Computed values

| formula | space group | lab value | method | result |
|---|---|---|---|---|
| Ga3AgAs2Se2 | P-4m2, #115 | - | hybrid DFT (HSE06) | theoretical minimum direct energy gap 0.94 eV |
| Pt4Ni | I4/m, #87 | - | DFT (r2SCAN) | net magnetization 0.5 Bohr magnetons per atom |
| AlInZnO4 | Cmcm, #63 | - | the RPA on the bulk modulus (on r²SCAN's orbitals) | RPA bulk modulus 175 GPa |
| kagome Sn2Fe3 (10-11) | - | - | DFT (r2SCAN) | workfunction 4.6 eV |
| NaGeSbTe3 | P3m1 | - | r²SCAN+rVV10 | volume 30 Å³ per atom |
| In4SnO7 | Pmn21 | - | derived from G0W0 from HSE06 | G0W0 correction to the HSE06 band gap 0.92 eV |
| GaSiO3 | P1, #1 | - | DFT (r2SCAN) | K0 48 GPa |
| Th2Cs2Se5 | Cmce, #64 | - | hybrid DFT (HSE06) | theoretical energy gap 1.5 eV |
| Pd5P (023) | C2/m, #12 | - | DFT (r2SCAN) | workfunction 4.9 eV |
| GaAg2BSe4 | P1, #1 | - | r²SCAN+rVV10 | ΔHf -0.3 eV atom⁻¹ |
| Cr4GeSe8 | F-43m, #216 | - | PBEsol+DMFT at 600 K with a fixed double counting | magnetic-ion contribution to the states at the poorer edge of the DMFT gap (0 if there is no gap or a wide band sets it) 0.00 % |
| Mn3Fe26 | R3m | - | DFT (r2SCAN) | largest atom-resolved magnetic moment 3.12 μ_B; saturation magnetization 1.96 T; absolute spin polarisation at the Fermi level 53 %; min(E_non-FM) − EFM -22 meV per magnetic atom |
| Sn3Ti2 (110) | Cmce, #64 | - | DFT (r2SCAN) | workfunction 3.9 eV |
| SiPN3 | Pmn21 | - | derived from the RPA on the volume (on r²SCAN's orbitals) | density calculated in the random-phase approximation 3.024 g/cm3 |
| wurtzite-derived WZn3N4 | - | band gap = 4.0 eV (powder, diffuse reflectance) | r²SCANh | theoretical energy gap 3.8 eV |
| Ca4LiB3N6 (110) | Im-3m, #229 | - | DFT (r2SCAN) | γ_surf 1.4 J m-2 |
| AlTi4N2 | Cmcm, #63 | - | DFT (r2SCAN) | volume 13 Å³ per atom |
| NbNaS2 | P63/mmc, #194 | - | DFT (r2SCAN) | ΔHf -1.4 eV atom⁻¹ |
| pyrite-type ruthenium disulfide | - | band gap = 1.22 eV (single crystal, optical absorption) | hybrid DFT (HSE06) | theoretical energy gap 1.7 eV |
| TaCuO3 | C2/m, #12 | - | DFT (r2SCAN) | ΔHf -2.3 eV atom⁻¹ |
| Ni3Sc4Si | Pmm2, #25 | - | DFT (r2SCAN) | volumetric mass density 4.72 g/cm3; decomposition energy (negative if stable) 53 meV/atom; cohesion energy 4.89 eV atom⁻¹; density of states at the Fermi energy 0.89 per eV per atom |
| MnRuAs | P-62m | volume = 14.76 Å³/atom (diffraction) | DFT (r2SCAN) | volume 15 Å³ per atom |
| dolomite-type SrSn(BO3)2 | R-3 | - | DFT (r2SCAN) | net magnetization 0.0 Bohr magnetons per atom |
| K4Pb3O8 | R-3m | - | hybrid DFT (HSE06) | theoretical minimum direct energy gap 1.93 eV |